With PBE, we obtain for body-centered cubic Ta (biaxially strained by +0.5% in the (001) plane) a density of states within about 0.2 eV of the Fermi energy of 1.359 states/eV per atom, a Fermi-surface average of vF of 5.836 10⁵ m/s, a Drude ħω_p (rms average over x, y and z) of 8.678 eV, a ħω_p,ab of 8.635 eV, a Drude plasma energy ħω_p along the c axis of 8.763 eV and a direction-averaged ρλ of 4.316 10⁻¹⁶ Ω m². In the lab, unstrained Ta (Im-3m) shows a plasma energy of 7.2 eV (295 K, Drude fit) and a plasma energy of 6.2 eV.

Calculations on TaVN2 (P-6m2, No. 187) with PBE (remark: doubtful) yield a density of states within about 0.2 eV of the Fermi energy of 0.085 states/eV per atom.

With LDA (VWN)+SOC, we obtain for fluorite-type LuH2 (Fm-3m, No. 225) (biaxially strained by +2.25% in the (001) plane) a density of states within about 0.2 eV of the Fermi energy of 0.203 states/eV per atom and a Fermi-surface average of vF of 6.908 10⁵ m/s.

With PBE, we obtain for Ni2TlS2 (I4/mmm) a density of states within about 0.2 eV of the Fermi energy of 0.962 states/eV per atom.

Calculations on TiHfCP (P4/mmm, No. 123) with PBEsol yield a density of states within about 0.2 eV of the Fermi energy of 0.376 states/eV per atom, a Fermi-surface average of vF of 5.812 10⁵ m/s, a modulus of rigidity (Hill average) of 121.0 GPa, an E_Hill of 296.5 GPa, an elastic stiffness constant C11 of 318.0 GPa and an elastic stiffness constant C12 of 139.0 GPa.

With rSCAN, we obtain for L12 Pd3Ti (remark: doubtful) a density of states within about 0.2 eV of the Fermi energy of 0.332 states/eV per atom.

With LDA, we obtain for NiCuAl (P3m1, No. 156) a density of states within about 0.2 eV of the Fermi energy of 0.507 states/eV per atom, a Fermi-surface average of vF of 5.066 10⁵ m/s, a Drude ħω_p (rms average over x, y and z) of 6.055 eV, a ħω_p,ab of 5.502 eV, a Drude plasma energy ħω_p along the c axis of 7.030 eV and a direction-averaged ρλ of 8.548 10⁻¹⁶ Ω m².

With r2SCAN, we obtain for B2 TiRu a density of states within about 0.2 eV of the Fermi energy of 0.238 states/eV per atom and a Fermi-surface average of vF of 6.665 10⁵ m/s.

Calculations on diamond-cubic Ge (Fd-3m, No. 227) (pressurized to 3 GPa) with PBE yield a density of states within about 0.2 eV of the Fermi energy of 0.014 states/eV per atom.

With PBE+SOC, we obtain for YB2 (P6/mmm) (on the lattice of LuB2) a density of states within about 0.2 eV of the Fermi energy of 0.319 states/eV per atom and a Fermi-surface average of vF of 5.941 10⁵ m/s.

With SCC-DFTB (tight binding), we obtain for β-tin Si (I41/amd) a density of states within about 0.2 eV of the Fermi energy of 0.403 states/eV per atom, a Fermi-surface average of vF of 10.90 10⁵ m/s and a total energy with respect to the diamond structure of 407.8 meV atom⁻¹.

Calculations on Ta2AsP (P-6m2, No. 187) with r2SCAN yield a density of states within about 0.2 eV of the Fermi energy of 0.141 states/eV per atom, a modulus of rigidity (Hill average) of 124.4 GPa, an E_Hill of 308.3 GPa, an elastic stiffness constant C11 of 286.6 GPa, an elastic stiffness constant C12 of 113.3 GPa and an elastic stiffness constant C13 of 150.9 GPa.

Calculations on rock-salt NbC (Fm-3m) with PBEsol yield a density of states within about 0.2 eV of the Fermi energy of 0.361 states/eV per atom, a Fermi-surface average of vF of 8.190 10⁵ m/s, a Drude ħω_p (rms average over x, y and z) of 7.586 eV and a direction-averaged ρλ of 7.063 10⁻¹⁶ Ω m².

With PBEsol, we obtain for CaNi2Si2 (I4/mmm, No. 139) a density of states within about 0.2 eV of the Fermi energy of 0.573 states/eV per atom, a modulus of rigidity (Hill average) of 58.28 GPa, an E_Hill of 149.6 GPa, an elastic stiffness constant C11 of 200.0 GPa, an elastic stiffness constant C12 of 52.37 GPa and an elastic stiffness constant C13 of 87.63 GPa.

Calculations on rutile IrO2 (biaxially strained by -0.75% in the (100) plane) with PBEsol yield a density of states within about 0.2 eV of the Fermi energy of 0.468 states/eV per atom, a Drude ħω_p (rms average over x, y and z) of 3.966 eV, a direction-averaged ρλ of 11.78 10⁻¹⁶ Ω m², an E_strained − E_unstrained of 1.286 meV atom⁻¹ and a mean in-plane stress (negative in compression) of -2.602 GPa.

Calculations on Ca2N (R-3m) (at 3 GPa) with r2SCAN yield a density of states within about 0.2 eV of the Fermi energy of 0.281 states/eV per atom, a Fermi-surface average of vF of 4.832 10⁵ m/s, a Drude ħω_p (rms average over x, y and z) of 2.844 eV, a ħω_p,ab of 3.401 eV, a Drude plasma energy ħω_p along the c axis of 1.063 eV and a direction-averaged ρλ of 29.64 10⁻¹⁶ Ω m². Measurements on Ca2N (R-3m) at ambient pressure find a plasma energy of 2.78 eV (Drude-Lorentz fit to reflectivity).

With r2SCAN, we obtain for nickeline (NiAs) a density of states within about 0.2 eV of the Fermi energy of 0.494 states/eV per atom.

Calculations on cubic LaH2 (pressurized to 2.5 GPa) with r2SCAN yield a density of states within about 0.2 eV of the Fermi energy of 0.296 states/eV per atom, a Fermi-surface average of vF of 5.446 10⁵ m/s, a Drude ħω_p (rms average over x, y and z) of 4.064 eV and a direction-averaged ρλ of 16.95 10⁻¹⁶ Ω m². Experimentally, LaH2 (Fm-3m) has a plasma energy of 3.88 eV (film, ellipsometry).

Calculations on YAl2 (Fd-3m) with PBEsol yield a density of states within about 0.2 eV of the Fermi energy of 0.642 states/eV per atom, a modulus of rigidity (Hill average) of 63.65 GPa, an E_Hill of 152.6 GPa, an elastic stiffness constant C11 of 182.3 GPa, an elastic stiffness constant C12 of 35.39 GPa and an elastic stiffness constant C44 of 57.85 GPa. When it is measured, the C11 is 171 GPa.

With r2SCAN, we obtain for W2Al3 (I4/mmm, No. 139) a density of states within about 0.2 eV of the Fermi energy of 0.429 states/eV per atom, a modulus of rigidity (Hill average) of 73.16 GPa, an E_Hill of 191.5 GPa, an elastic stiffness constant C11 of 201.9 GPa, an elastic stiffness constant C12 of 166.4 GPa and an elastic stiffness constant C13 of 114.4 GPa.

Calculations on MoW2 (P-3m1, No. 164) (at the lattice parameters of TiW2) with PBE yield a density of states within about 0.2 eV of the Fermi energy of 0.505 states/eV per atom and a Fermi-surface average of vF of 7.611 10⁵ m/s.

With PBEsol, we obtain for ZrTaNb2N4 (P4mm, No. 99) a density of states within about 0.2 eV of the Fermi energy of 0.409 states/eV per atom, a modulus of rigidity (Hill average) of 133.7 GPa, an E_Hill of 351.7 GPa, an elastic stiffness constant C11 of 500.9 GPa, an elastic stiffness constant C12 of 285.7 GPa and an elastic stiffness constant C13 of 190.2 GPa.

Calculations on Zr2TaC3 (I4/mmm, No. 139) with LDA yield a density of states within about 0.2 eV of the Fermi energy of 0.238 states/eV per atom.

With PBEsol, we obtain for Nb (Im-3m, No. 229) a density of states within about 0.2 eV of the Fermi energy of 1.482 states/eV per atom, a Fermi-surface average of vF of 5.728 10⁵ m/s, a Drude ħω_p (rms average over x, y and z) of 9.413 eV and a direction-averaged ρλ of 3.843 10⁻¹⁶ Ω m². Experiment gives it a plasma energy of 7.91 eV (from infrared Drude fit, optical) and a product of resistivity and mean free path of 3.72 10⁻¹⁶ Ω m² (the material constant of Mayadas et al.).

Calculations on Ti (P6/mmm, No. 191) (biaxially strained by -0.5% in the (0001) plane) with PBE yield a density of states within about 0.2 eV of the Fermi energy of 0.964 states/eV per atom and a Fermi-surface average of vF of 2.414 10⁵ m/s.

With PBE, we obtain for LaB6 (Pm-3m, No. 221) (under uniaxial strain of +1% in the [001] direction) a density of states within about 0.2 eV of the Fermi energy of 0.120 states/eV per atom.

Calculations on NaCuSi (P6_3/mmc, No. 194) with PBEsol yield a density of states within about 0.2 eV of the Fermi energy of 0.551 states/eV per atom, an elastic stiffness constant C11 of 80.71 GPa, an elastic stiffness constant C12 of 105.4 GPa, an elastic stiffness constant C13 of 25.19 GPa, an elastic stiffness constant C33 of 25.77 GPa and an elastic stiffness constant C44 of 20.41 GPa.

Calculations on rock-salt ScN (Fm-3m, No. 225) with PBEsol yield a density of states within about 0.2 eV of the Fermi energy of 0.031 states/eV per atom, a modulus of rigidity (Hill average) of 166.4 GPa, an E_Hill of 396.4 GPa, an elastic stiffness constant C11 of 429.5 GPa, an elastic stiffness constant C12 of 106.4 GPa and an elastic stiffness constant C44 of 169.7 GPa.

With r2SCAN, we obtain for AlB2-type ZrB2 (P6/mmm, No. 191) (pressurized to 2.5 GPa) a density of states within about 0.2 eV of the Fermi energy of 0.094 states/eV per atom, a Drude ħω_p (rms average over x, y and z) of 4.584 eV, a ħω_p,ab of 4.650 eV, a Drude plasma energy ħω_p along the c axis of 4.450 eV, a direction-averaged ρλ of 22.62 10⁻¹⁶ Ω m² and a ρ0λ within the basal plane of 22.00 10⁻¹⁶ Ω m².

Calculations on TiTa2 (Cmcm, No. 63) with LDA yield a density of states within about 0.2 eV of the Fermi energy of 1.681 states/eV per atom.

With PBE, we obtain for Pd (Fm-3m, No. 225) a density of states within about 0.2 eV of the Fermi energy of 2.247 states/eV per atom, a Fermi-surface average of vF of 2.768 10⁵ m/s, a modulus of rigidity (Hill average) of 45.64 GPa, an E_Hill of 125.6 GPa, an elastic stiffness constant C11 of 202.7 GPa and an elastic stiffness constant C12 of 150.9 GPa. In the lab, Pd (Fm-3m) shows a shear modulus of 43 GPa (polycrystal, coarse-grained, fully dense), a Young's modulus of 117 GPa (fcc), a C11 of 227.1 GPa (cubic, single crystal) and a C12 of 173 GPa (single crystal, 298 K).

Calculations on LuNiC2 (Amm2, No. 38) (at the lattice parameters of LaNiC2) with PBE yield a density of states within about 0.2 eV of the Fermi energy of 0.286 states/eV per atom and a Fermi-surface average of vF of 4.256 10⁵ m/s.